Computed values

According to GGA-PBE, trigonal In₃P₂As (space group P3m1) has a unit-cell edge length a of 4.257 Å, a unit cell dimension c of 10.43 Å, a theoretical density of 4.883 g cm⁻³, a mean nearest-neighbour distance of 2.589 Å and a closest atom–atom distance of 2.574 Å. At the GGA-PBEsol level, hexagonal Mo₃InTe₃ (space group P6₃/m) shows a unit-cell edge length a of 9.285 Å, a unit cell dimension c of 4.562 Å, a theoretical density of 7.658 g cm⁻³, a mean nearest-neighbour distance of 2.821 Å and a closest atom–atom distance of 2.638 Å. As measured, it has a = 9.381 Å. At the GGA-PBEsol level, substitutional copper on the magnesium site (Cu_Mg) in tetragonal MgCdO₂ (space group P4̄m2) (1 in 8) shows a unit-cell edge length a of 3.424 Å, a unit cell dimension c of 4.731 Å, a ⟨d⟩ from the doped site to its 4 NNs of 1.979 Å and a lattice volume change on a per-atom basis of -0.466 %. According to GGA-PBEsol, substitutional nitrogen on the oxygen site (N_O) (3-fold site) in tetragonal Zr₂HfGeO₈ (space group I4̄) (1 in 16) has a unit-cell edge length a of 5.016 Å, a unit cell dimension c of 10.46 Å, a ⟨d⟩ from the doped site to its 3 NNs of 2.148 Å and a lattice volume change on a per-atom basis of 1.424 %. According to r²SCAN, substitutional gallium on the germanium site (Ga_Ge) (site 12 of 13) in rhombohedral Ge₁₃Si (space group R3m) (2.56% Ga) has a unit-cell edge length a of 4.002 Å, a unit cell dimension c of 68.43 Å, a ⟨d⟩ from the doped site to its 4 NNs of 2.431 Å and a lattice volume change on a per-atom basis of -0.041 %. At the GGA-PBE level, substitutional hafnium on the yttrium site (Hf_Y) in monoclinic KYC₄ (space group C2/m) (1 in 6) shows a unit-cell edge length a of 8.139 Å, a lattice parameter b of 3.803 Å, a unit cell dimension c of 7.660 Å, a ⟨d⟩ from the doped site to its 6 NNs of 2.329 Å and a lattice volume change on a per-atom basis of -3.463 %. At the r²SCAN level, trigonal Hf₂TiC₃ (space group P3̄m1) shows a unit-cell edge length a of 3.216 Å and a unit cell dimension c of 7.843 Å. At the GGA-PBEsol level, substitutional nickel on the platinum site (Ni_Pt) in orthorhombic PtCuAsS₂ (space group Cmc2₁) (1 in 6) shows a unit-cell edge length a of 3.728 Å, a lattice parameter b of 15.62 Å, a unit cell dimension c of 5.805 Å, a ⟨d⟩ from the doped site to its 6 NNs of 2.352 Å and a lattice volume change on a per-atom basis of -1.405 %. According to r²SCAN, Si substituting for Al (next to 8 Al and 4 Ta) in Ta3Al5 (space group P4/mmm) (10% Si) has a unit-cell edge length a of 3.934 Å, a unit cell dimension c of 8.267 Å, a ⟨d⟩ from the doped site to its 12 NNs of 2.822 Å and a lattice volume change on a per-atom basis of -0.861 %. At the LDA level, SnSi3Ge4 (space group P3m1) shows a unit-cell edge length a of 3.967 Å and a unit cell dimension c of 13.13 Å. At the r²SCAN level, tetragonal MnFe₂Ni (space group P4mm) shows a unit-cell edge length a of 2.857 Å, a unit cell dimension c of 5.905 Å, a theoretical density of 7.762 g cm⁻³, a mean nearest-neighbour distance of 2.477 Å and an average distance between Ni and its 8 nearest neighbours of 2.504 Å. According to GGA-PBEsol, hexagonal diamond Si (space group P6₃/mmc) (under -1.5% of biaxial strain in the (0001) plane) has a unit-cell edge length a of 3.769 Å and a unit cell dimension c of 6.364 Å. Measurements on unstrained Si (Si(IV), hexagonal hP4, P63/mmc) find a = 3.8, c = 6.28 Å (293 K, metastable phase). At the PBE+D3(BJ) level, P substituting for S in 2H-MoS2 (space group P63/mmc) (under +1.5% of biaxial strain in the (0001) plane, 1 in 16) shows a unit-cell edge length a of 3.195 Å, a unit cell dimension c of 11.80 Å, a ⟨d⟩ from the doped site to its 3 NNs of 2.415 Å and a lattice volume change on a per-atom basis of -1.746 %. At the r2SCAN+D3(BJ) level, trigonal Se shows a unit-cell edge length a of 4.325 Å and a unit cell dimension c of 5.020 Å. Experiment gives it a = 4.366, c = 4.954 Å (γ, A8, 298 K). According to PBE+D3(BJ), Pb substituting for Bi in demicheleite-(Br) (BiSBr) (space group Pnma) (12.5% Pb) has a unit-cell edge length a of 8.200 Å, a lattice parameter b of 4.075 Å, a unit cell dimension c of 9.557 Å, a ⟨d⟩ from the doped site to its 5 NNs of 2.905 Å and a lattice volume change on a per-atom basis of -0.376 %. According to GGA-PBEsol, 3C-GaP has a unit-cell edge length a of 5.436 Å. When it is measured, a = 5.45 Å (zincblende, table headed low temperature). At the GGA-PBE level, substitutional zinc on the aluminum site (Zn_Al) (site 4 of 5) in trigonal GaAl₅As₆ (space group P3m1) (1 in 15) shows a unit-cell edge length a of 4.062 Å, a unit cell dimension c of 19.84 Å, a ⟨d⟩ from the doped site to its 4 NNs of 2.478 Å and a lattice volume change on a per-atom basis of -0.093 %. According to GGA-PBEsol, HfGe2 (space group Cmcm) has a unit-cell edge length a of 3.789 Å, a lattice parameter b of 14.74 Å, a unit cell dimension c of 3.753 Å, a theoretical density of 10.26 g cm⁻³, a mean nearest-neighbour distance of 2.671 Å and a closest atom–atom distance of 2.607 Å. In the lab, HfGe2 (Cmcm) shows a = 3.793 Å (polycrystal, powder X-ray diffraction, on the paper's own axes). According to GGA-PBEsol, Nb3Co3Ge2Si (space group P-62m) has a unit-cell edge length a of 6.197 Å, a unit cell dimension c of 3.667 Å, a theoretical density of 8.560 g cm⁻³, a mean nearest-neighbour distance of 2.440 Å and an average distance between Nb and its 15 nearest neighbours of 2.878 Å. According to GGA-PBEsol, a freestanding sheet of CuGaO₂ has a unit-cell edge length a of 3.061 Å and a separation of the outermost nuclei along the surface normal of 8.786 Å. According to PBE+D3(BJ), orthorhombic Sb₂S₃ (space group Pnma) has a unit-cell edge length a of 11.16 Å, a lattice parameter b of 3.842 Å and a unit cell dimension c of 10.91 Å. Experimentally, it has a = 11.33, b = 3.83, c = 11.25 Å (diffraction, on the paper's own axes). According to rev-vdW-DF2, substitutional indium on the platinum site (In_Pt) (site 2 of 3) in trigonal Pt₃SSe₅ (space group P3m1) (1 in 12) has a unit-cell edge length a of 3.769 Å, a unit cell dimension c of 14.94 Å, a ⟨d⟩ from the doped site to its 6 NNs of 2.675 Å and a lattice volume change on a per-atom basis of 1.302 %. According to GGA-PBE, substitutional tin on the bismuth site (Sn_Bi) (site 2 of 2) in rhombohedral Bi₂FeAlO₆ (space group R3) (1 in 6) has a unit-cell edge length a of 5.487 Å, a unit cell dimension c of 14.00 Å, a ⟨d⟩ from the doped site to its 6 NNs of 2.159 Å and a lattice volume change on a per-atom basis of -0.852 %. At the GGA-PBE level, trigonal IrRh₂ (space group P3̄m1) shows a unit-cell edge length a of 2.719 Å, a unit cell dimension c of 6.671 Å, a theoretical density of 15.48 g cm⁻³, a mean nearest-neighbour distance of 2.715 Å and a closest atom–atom distance of 2.715 Å. According to GGA-PBEsol, substitutional mercury on the silicon site (Hg_Si) in Heusler Co₂MnSi (space group Fm3̄m) (1 in 8) has a unit-cell edge length a of 5.599 Å, a ⟨d⟩ from the doped site to its 8 NNs of 2.554 Å and a lattice volume change on a per-atom basis of 2.113 %. At the GGA-PBEsol level, substitutional aluminum on the iron site (Al_Fe) in gamma-TiFeH₂ (space group Cmmm) (12.5% Al) (remark: doubtful) shows a unit-cell edge length a of 6.137 Å, a lattice parameter b of 7.052 Å, a unit cell dimension c of 2.742 Å, a ⟨d⟩ from the doped site to its 5 NNs of 2.028 Å and a lattice volume change on a per-atom basis of 3.088 %. According to GGA-PBEsol, orthorhombic SiC (space group Imm2) (under -3% of biaxial strain in the (110) plane) has a unit-cell edge length a of 2.990 Å, a lattice parameter b of 3.116 Å and a unit cell dimension c of 4.228 Å. At the r²SCAN level, orthorhombic TaNbP₂ (space group Imm2) shows a unit-cell edge length a of 3.324 Å, a lattice parameter b of 3.336 Å, a unit cell dimension c of 11.43 Å, a theoretical density of 8.800 g cm⁻³, a mean nearest-neighbour distance of 2.531 Å and a closest atom–atom distance of 2.529 Å. According to GGA-PBE, tetragonal SnMgO₂ (space group P4/nmm) has a unit-cell edge length a of 3.129 Å, a unit cell dimension c of 11.66 Å, a theoretical density of 5.090 g cm⁻³, a mean nearest-neighbour distance of 2.157 Å and a closest atom–atom distance of 2.075 Å. According to GGA-PBEsol, substitutional tungsten on the tantalum site (W_Ta) in tetragonal TaCd₃ (space group P4/mmm) (under +0.5% of biaxial strain in the (001) plane, 1 in 8) has a unit-cell edge length a of 4.237 Å, a unit cell dimension c of 4.178 Å, a ⟨d⟩ from the doped site to its 12 NNs of 2.968 Å and a lattice volume change on a per-atom basis of -0.407 %. According to r²SCAN, orthorhombic TlPbI₃ (space group Cmcm) has a unit-cell edge length a of 4.662 Å, a lattice parameter b of 15.23 Å, a unit cell dimension c of 11.90 Å, a theoretical density of 6.226 g cm⁻³, a mean nearest-neighbour distance of 3.285 Å and an average distance between Pb and its 6 nearest neighbours of 3.241 Å. As measured, it has a = 4.622, b = 14.871, c = 11.814 Å (295 K, powder X-ray diffraction, on the paper's own axes) and a density of 6.39 g/cm³ (single crystal). At the GGA-PBE level, orthorhombic SnSi₇ (space group Cmm2) shows a unit-cell edge length a of 3.952 Å, a lattice parameter b of 9.582 Å, a unit cell dimension c of 9.861 Å, a theoretical density of 2.804 g cm⁻³, a mean nearest-neighbour distance of 2.401 Å and an average distance between Sn and its 4 nearest neighbours of 2.596 Å.